With DFT-PBE, we obtain for TiN (P63/mmc, no. 194) a density of states within about 0.2 eV of the Fermi energy of 0.371 states/eV per atom.

With revTPSS, we obtain for HfCl3 (P63/mcm, no. 193) (remark: doubtful) a density of states within about 0.2 eV of the Fermi energy of 0.365 states/eV per atom.

Measurements on unstrained HfS2 (1T, P-3m1) find a highest zone-centre phonon of 337.4 cm⁻¹ (single crystal, 300 K, Raman scattering). With PBE+D3(BJ), we obtain for 1T-HfS2 (P-3m1) (+2% biaxial strain in the (0001) plane) (remark: without LO-TO splitting) a highest phonon wavenumber at q = 0 (without LO–TO splitting) of 322 1/cm.

With DFT-PBEsol, we obtain for zircon-type EuVO4 (remark: doubtful) a density of states within about 0.4 eV of the Fermi energy of 0.829 states/eV per atom and a DOS spin polarization near EF of 99.93 %.

Calculations on In3GaSe4 (P3m1, no. 156) (-1% equibiaxial strain in (11-20)) with HSE06@PBE yield a calculated minimum direct energy gap of 0.937 eV.

Calculations on a sheet of InS (+3.2% uniaxial strain in its plane, at right angles to a shortest lattice vector, other dimensions held) with HSE06+D3(BJ)-ATM yield a calculated minimum direct energy gap of 2.618 eV.

Calculations on Sr3SiSe (P3m1, no. 156) (under 2 GPa pressure) with DFT-PBEsol (remark: doubtful) yield a harmonic mean of the directional hole effective masses of 0.354 m0.

Calculations on ScB7N8 (Cmm2, no. 35) with PET-OMat-S+D3(BJ) (machine-learned potential) yield a lowest ω_opt(Γ) (< 0 if imaginary) of -328.5 1/cm.

With DFT-PBE, we obtain for a free-standing 2D crystal of GaS (in-plane εxx = εyy = +1.5%) an electron effective mass of 0.21 m0.

Experimentally, BN (hexagonal, P63/mmc) has a band gap of 5.8 eV (298 K). With DFT-HSE06, we obtain for wurtzite BN a calculated energy gap of 6.7 eV.

With DFT-PBE, we obtain for RhCo3 (Cmmm) a density of states within about 0.2 eV of the Fermi energy of 1.313 states/eV per atom, a DOS spin polarization near EF of -50.57 % and a maximum local spin moment of 1.798 μB.

With SevenNet-0 (machine-learned potential), we obtain for Ge2ZrTiO6 (Pmm2, no. 25) a ΔHf of -2.2 eV/atom.